DFT results

| Compound | Symmetry | Functional | Result | expt. |
|---|---|---|---|---|
| Ca6 O8 Zr1 | Fm-3m | r2SCAN, quasi-harmonic to first order | mean linear thermal expansion coefficient at 300 K from r2SCAN 11.3 ppm/°C; r2SCAN average linear TEC in the range 300–1000 K 12.6 ppm/°C; average Grüneisen parameter at 300 K (r2SCAN) 1.52; r2SCAN thermal pressure coefficient at 300 K 3.55 MPa/K | - |
| As1 O4 Y1 | P21/c | r2SCAN, quasi-harmonic to first order | mean linear thermal expansion coefficient at 300 K from r2SCAN 6.8 ppm/°C; r2SCAN average linear TEC in the range 300–1000 K 8.0 ppm/°C; average Grüneisen parameter at 300 K (r2SCAN) 0.98; r2SCAN thermal pressure coefficient at 300 K 2.41 MPa/K | - |
| Co2 O4 Zn1 | P4122 | r2SCAN, quasi-harmonic to first order | mean linear thermal expansion coefficient at 300 K from r2SCAN 6.4 ppm/°C; r2SCAN average linear TEC in the range 300–1000 K 8.1 ppm/°C; average Grüneisen parameter at 300 K (r2SCAN) 1.23; r2SCAN thermal pressure coefficient at 300 K 3.94 MPa/K | - |
| B1 Co1 Ti1 | Cmcm | r2SCAN, quasi-harmonic to first order | mean linear thermal expansion coefficient at 300 K from r2SCAN 6.7 ppm/°C; r2SCAN average linear TEC in the range 300–1000 K 8.0 ppm/°C; average Grüneisen parameter at 300 K (r2SCAN) 1.35; r2SCAN thermal pressure coefficient at 300 K 4.03 MPa/K | - |
| Ba3GaN3 | P63/m | r2SCAN, quasi-harmonic to first order | mean linear thermal expansion coefficient at 300 K from r2SCAN 12.3 ppm/°C; r2SCAN average linear TEC in the range 300–1000 K 13.0 ppm/°C; average Grüneisen parameter at 300 K (r2SCAN) 0.98; r2SCAN thermal pressure coefficient at 300 K 1.55 MPa/K; r2SCAN a-axis CTE at 300 K 10.5 ppm/°C; coefficient of thermal expansion αb in the b direction at 300 K calculated with r2SCAN 10.5 ppm/°C | - |
| Nb1 Tm2 Zr5 | Amm2 | r2SCAN, quasi-harmonic to first order | mean linear thermal expansion coefficient at 300 K from r2SCAN 7.5 ppm/°C; r2SCAN average linear TEC in the range 300–1000 K 8.0 ppm/°C; average Grüneisen parameter at 300 K (r2SCAN) 1.08; r2SCAN thermal pressure coefficient at 300 K 1.86 MPa/K | - |
| Ge4 Mg3 Ni8 Ti1 | Pm-3m | r2SCAN, quasi-harmonic to first order | mean linear thermal expansion coefficient at 300 K from r2SCAN 18.3 ppm/°C; average Grüneisen parameter at 300 K (r2SCAN) 2.52; r2SCAN thermal pressure coefficient at 300 K 7.85 MPa/K | - |
| Mg1 Nb2 O4 | Pnnm | r2SCAN, quasi-harmonic to first order | mean linear thermal expansion coefficient at 300 K from r2SCAN 6.6 ppm/°C; r2SCAN average linear TEC in the range 300–1000 K 8.1 ppm/°C; average Grüneisen parameter at 300 K (r2SCAN) 1.23; r2SCAN thermal pressure coefficient at 300 K 3.31 MPa/K | - |
| Al6 Ca3 Li1 O12 | P63mc | r2SCAN, quasi-harmonic to first order | mean linear thermal expansion coefficient at 300 K from r2SCAN 1.9 ppm/°C; r2SCAN average linear TEC in the range 300–1000 K 3.9 ppm/°C; average Grüneisen parameter at 300 K (r2SCAN) 0.17; r2SCAN thermal pressure coefficient at 300 K 0.28 MPa/K | - |
| LaTaO4 | Cmc21 | r2SCAN, quasi-harmonic to first order | mean linear thermal expansion coefficient at 300 K from r2SCAN 5.2 ppm/°C; r2SCAN average linear TEC in the range 300–1000 K 6.2 ppm/°C; average Grüneisen parameter at 300 K (r2SCAN) 0.81; r2SCAN thermal pressure coefficient at 300 K 1.93 MPa/K; r2SCAN a-axis CTE at 300 K 2.2 ppm/°C; coefficient of thermal expansion αb in the b direction at 300 K calculated with r2SCAN 11.6 ppm/°C | LaTaO4 (layered perovskite): linear thermal expansion coefficient 5.33 10⁻⁶/K (dilatometry) |
| B2 Ca1 O4 | Pbcn | r2SCAN, quasi-harmonic to first order | mean linear thermal expansion coefficient at 300 K from r2SCAN 10.0 ppm/°C; r2SCAN average linear TEC in the range 300–1000 K 11.4 ppm/°C; average Grüneisen parameter at 300 K (r2SCAN) 0.95; r2SCAN thermal pressure coefficient at 300 K 2.09 MPa/K | - |
| zircon-type HfSiO4 | - | r2SCAN, quasi-harmonic to first order | mean linear thermal expansion coefficient at 300 K from r2SCAN 2.8 ppm/°C; r2SCAN average linear TEC in the range 300–1000 K 3.9 ppm/°C; average Grüneisen parameter at 300 K (r2SCAN) 0.76; r2SCAN thermal pressure coefficient at 300 K 1.93 MPa/K | linear thermal expansion coefficient 3.6 10⁻⁶/K (298 to 1573 K, XRD) |
| Cu3 Ge1 | P63/mmc | r2SCAN, quasi-harmonic to first order | mean linear thermal expansion coefficient at 300 K from r2SCAN 18.9 ppm/°C; average Grüneisen parameter at 300 K (r2SCAN) 2.47; r2SCAN thermal pressure coefficient at 300 K 7.93 MPa/K | - |
| GaSbO4 | I41md | r2SCAN, quasi-harmonic to first order | mean linear thermal expansion coefficient at 300 K from r2SCAN 4.9 ppm/°C; r2SCAN average linear TEC in the range 300–1000 K 6.4 ppm/°C; average Grüneisen parameter at 300 K (r2SCAN) 1.08; r2SCAN thermal pressure coefficient at 300 K 2.99 MPa/K | - |
| phenacite (Be2SiO4) | - | r2SCAN, quasi-harmonic to first order | mean linear thermal expansion coefficient at 300 K from r2SCAN 3.1 ppm/°C; r2SCAN average linear TEC in the range 300–1000 K 5.6 ppm/°C; average Grüneisen parameter at 300 K (r2SCAN) 0.67; r2SCAN thermal pressure coefficient at 300 K 1.71 MPa/K | linear thermal expansion coefficient 6.36 10⁻⁶/K (phenacite, 298 to 1273 K), Grüneisen parameter 1.02 (phenacite, high-temperature limit, thermal expansion) |
| Be6 Ge2 O12 Ti1 | P-1 | r2SCAN, quasi-harmonic to first order | mean linear thermal expansion coefficient at 300 K from r2SCAN 2.9 ppm/°C; r2SCAN average linear TEC in the range 300–1000 K 5.4 ppm/°C; average Grüneisen parameter at 300 K (r2SCAN) 0.54; r2SCAN thermal pressure coefficient at 300 K 1.39 MPa/K | - |
| Fe16 Ga7 Sc6 Si1 | Fm-3m | r2SCAN, quasi-harmonic to first order | mean linear thermal expansion coefficient at 300 K from r2SCAN 8.7 ppm/°C; r2SCAN average linear TEC in the range 300–1000 K 9.1 ppm/°C; average Grüneisen parameter at 300 K (r2SCAN) 1.07; r2SCAN thermal pressure coefficient at 300 K 2.86 MPa/K | - |
| Cu3 Sn1 | P63/mmc | r2SCAN, quasi-harmonic to first order | mean linear thermal expansion coefficient at 300 K from r2SCAN 19.1 ppm/°C; average Grüneisen parameter at 300 K (r2SCAN) 2.39; r2SCAN thermal pressure coefficient at 300 K 6.81 MPa/K | Cu3 Sn1 (Cmcm): linear thermal expansion coefficient 19 10⁻⁶/K (polycrystal, 293 K, push-rod dilatometry) |
| Al3 Fe4 | I4/mmm | r2SCAN, quasi-harmonic to first order | mean linear thermal expansion coefficient at 300 K from r2SCAN 11.3 ppm/°C; r2SCAN average linear TEC in the range 300–1000 K 12.4 ppm/°C; average Grüneisen parameter at 300 K (r2SCAN) 1.57; r2SCAN thermal pressure coefficient at 300 K 4.55 MPa/K | - |
| delafossite CuGaO2 | - | r2SCAN, quasi-harmonic to first order | mean linear thermal expansion coefficient at 300 K from r2SCAN 6.8 ppm/°C; r2SCAN average linear TEC in the range 300–1000 K 8.4 ppm/°C; average Grüneisen parameter at 300 K (r2SCAN) 1.14; r2SCAN thermal pressure coefficient at 300 K 3.32 MPa/K | - |
| Ag6Zn2Si | Imm2 | r2SCAN, quasi-harmonic to first order | mean linear thermal expansion coefficient at 300 K from r2SCAN 21.2 ppm/°C; average Grüneisen parameter at 300 K (r2SCAN) 2.52; r2SCAN thermal pressure coefficient at 300 K 6.26 MPa/K | - |
| CaAl4As4 | P-3m1 | r2SCAN, quasi-harmonic to first order | mean linear thermal expansion coefficient at 300 K from r2SCAN 7.2 ppm/°C; r2SCAN average linear TEC in the range 300–1000 K 8.0 ppm/°C; average Grüneisen parameter at 300 K (r2SCAN) 0.90; r2SCAN thermal pressure coefficient at 300 K 1.44 MPa/K | - |
| 2H-CuAlO2 | P63/mmc | r2SCAN, quasi-harmonic to first order | mean linear thermal expansion coefficient at 300 K from r2SCAN 6.3 ppm/°C; r2SCAN average linear TEC in the range 300–1000 K 8.2 ppm/°C; average Grüneisen parameter at 300 K (r2SCAN) 1.14; r2SCAN thermal pressure coefficient at 300 K 3.34 MPa/K; r2SCAN a-axis CTE at 300 K 8.5 ppm/°C; coefficient of thermal expansion αb in the b direction at 300 K calculated with r2SCAN 8.5 ppm/°C | CuAlO2 (delafossite, R-3m): linear thermal expansion coefficient 11.2 10⁻⁶/K (along a, 298 to 1273 K), linear thermal expansion coefficient 4.1 10⁻⁶/K (along c, 298 to 1273 K) |
| Al1 O6 Y3 | Cmc21 | r2SCAN, quasi-harmonic to first order | mean linear thermal expansion coefficient at 300 K from r2SCAN 8.5 ppm/°C; r2SCAN average linear TEC in the range 300–1000 K 9.8 ppm/°C; average Grüneisen parameter at 300 K (r2SCAN) 1.57; r2SCAN thermal pressure coefficient at 300 K 3.77 MPa/K | - |
| Al3 Hf2 Ti2 | P6/mmm | r2SCAN, quasi-harmonic to first order | mean linear thermal expansion coefficient at 300 K from r2SCAN 7.9 ppm/°C; r2SCAN average linear TEC in the range 300–1000 K 8.5 ppm/°C; average Grüneisen parameter at 300 K (r2SCAN) 1.34; r2SCAN thermal pressure coefficient at 300 K 2.89 MPa/K | - |
| Al4B6O15 | R3 | r2SCAN, quasi-harmonic to first order | mean linear thermal expansion coefficient at 300 K from r2SCAN 4.1 ppm/°C; r2SCAN average linear TEC in the range 300–1000 K 5.9 ppm/°C; average Grüneisen parameter at 300 K (r2SCAN) 0.54; r2SCAN thermal pressure coefficient at 300 K 1.24 MPa/K | - |
| Ba2 In2 O6 | Amm2 | r2SCAN, quasi-harmonic to first order | mean linear thermal expansion coefficient at 300 K from r2SCAN 12.8 ppm/°C; r2SCAN average linear TEC in the range 300–1000 K 13.8 ppm/°C; average Grüneisen parameter at 300 K (r2SCAN) 1.74; r2SCAN thermal pressure coefficient at 300 K 3.96 MPa/K | - |
| O4 Sb1 Sc1 | Pnc2 | r2SCAN, quasi-harmonic to first order | mean linear thermal expansion coefficient at 300 K from r2SCAN 4.3 ppm/°C; r2SCAN average linear TEC in the range 300–1000 K 5.7 ppm/°C; average Grüneisen parameter at 300 K (r2SCAN) 0.89; r2SCAN thermal pressure coefficient at 300 K 2.30 MPa/K | - |
| Au1 Ge2 | Pbca | r2SCAN, quasi-harmonic to first order | mean linear thermal expansion coefficient at 300 K from r2SCAN 12.6 ppm/°C; r2SCAN average linear TEC in the range 300–1000 K 13.2 ppm/°C; average Grüneisen parameter at 300 K (r2SCAN) 1.67; r2SCAN thermal pressure coefficient at 300 K 3.41 MPa/K; r2SCAN a-axis CTE at 300 K 14.7 ppm/°C; coefficient of thermal expansion αb in the b direction at 300 K calculated with r2SCAN 14.2 ppm/°C | - |
| Al3 Hf1 Ta2 Ti1 | P-6m2 | r2SCAN, quasi-harmonic to first order | mean linear thermal expansion coefficient at 300 K from r2SCAN 7.6 ppm/°C; r2SCAN average linear TEC in the range 300–1000 K 8.2 ppm/°C; average Grüneisen parameter at 300 K (r2SCAN) 1.52; r2SCAN thermal pressure coefficient at 300 K 3.38 MPa/K | - |
| FeB2 | P6/mmm | r2SCAN, quasi-harmonic to first order | mean linear thermal expansion coefficient at 300 K from r2SCAN 7.6 ppm/°C; r2SCAN average linear TEC in the range 300–1000 K 9.2 ppm/°C; average Grüneisen parameter at 300 K (r2SCAN) 1.31; r2SCAN thermal pressure coefficient at 300 K 4.40 MPa/K | - |
| ordered Hf1.5Zr0.5NbAl | Pm | r2SCAN, quasi-harmonic to first order | mean linear thermal expansion coefficient at 300 K from r2SCAN 7.9 ppm/°C; r2SCAN average linear TEC in the range 300–1000 K 8.4 ppm/°C; average Grüneisen parameter at 300 K (r2SCAN) 1.41; r2SCAN thermal pressure coefficient at 300 K 2.89 MPa/K | - |